First-principles data

europium aluminum silicide EuAl2Si2 [P-3m1, #164], ε_[0001] = +1%, uniaxial by DFT-PBE → lattice constant a 4.184 Å, lattice constant c 7.072 Å, density 4.059 g/cm³, mean distance to the nearest neighbour 2.628 Å, shortest distance from Al to its first shell of neighbours 2.520 Å, longest distance from Al to its first shell of neighbours 2.595 Å; vs observed: unstrained EuAl2Si2 (P-3m1): a = 4.181, c = 7.259 Å (powder, X-ray diffraction)